Task: estimate the WC result for Sn2GeSiO8 (space group Cmm2).
Answer: harmonic average of the effective mass of holes over crystal directions 1.524 m_e

Task: estimate the DFT (PBEsol) result for MgZn₄S₄Se (space group R3m) ((10-10) biaxial strain, ε∥ = +1.5%, ε⊥ = 0).
Answer: harmonic average of the effective mass of holes over crystal directions 0.399 m_e, energy difference ΔE with respect to the unstrained lattice 4.155 meV/atom and avg. in-plane stress (+ = tension) 2.310 GPa

Task: estimate the MACE-MPA-0+D3(BJ) (machine-learned potential) result for SnSiO₄ (space group I4₁md).
Answer: cell volume per atom 10.1 Å3/atom

Task: estimate the SevenNet-l3i5 (machine-learned potential) result for Sc₂GaAlO₆ (space group P-6m2) (under an applied pressure of 16 GPa).
Answer: cell volume per atom 10.2 Å3/atom

Task: estimate the MACE-MPA-0 (machine-learned potential) result for CaLa2HfZn4 (space group R-3m).
Answer: cell volume per atom 23.7 Å3/atom

Task: estimate the MACE-MPA-0 (machine-learned potential) result for Si₄CSn₃ (space group Pm) (under uniaxial strain of +0.8% in the [100] direction).
Answer: energy difference ΔE with respect to the unstrained lattice 0.222 meV/atom and uniaxial stress (+ tensile, − compressive) 0.393 GPa

Q: What does DFT (PBE) give for Mg₁₀TlGa (space group C2) (under biaxial strain of -4.5% in the (001) plane)?
A: The maximum first-shell Ga–neighbour separation r_max is 3.314 Å and the strain perpendicular to the (001) plane is 6.420 %.

Task: estimate the DFT (PBE) result for B20 manganese monosilicide (under uniaxial strain of -0.8% in the [111] direction).
Answer: magnetic moment 0.44 μ_B/atom
Measurements on unstrained MnSi (B20, P213) find a saturation moment per atom of 0.2 μB (spontaneous moment per Mn; helimagnetic in zero field).

Q: What does HSE06 hybrid DFT give for rutile TiO2 (space group P42/mnm)?
A: The calculated direct band gap is 3.312 eV.
Measurements on it find a smallest direct gap of 3.2 eV (rutile).

Q: What does SevenNet-0 (machine-learned potential) give for wurtzite zinc selenide?
A: The K0 is 58 GPa.
Measurements on ZnSe (F-43m) find a bulk modulus of 62.4 GPa.

Q: What does DFT (PBEsol) give for hexagonal close-packed yttrium (under biaxial strain of +1.2% in the (0001) plane)?
A: The average DOS within approximately ±0.2 eV of the Fermi level is 1.902 states/eV per atom, the Fermi-surface average of vF is 2.697 10⁵ m/s, the energy difference ΔE with respect to the unstrained lattice is 2.187 meV/atom and the avg. in-plane stress (+ = tension) is 1.003 GPa.

Q: What does PET-OMAD-S (machine-learned potential) give for Ti₄MoN₅ (space group R-3m)?
A: The ΔHf is -1.63 eV/atom.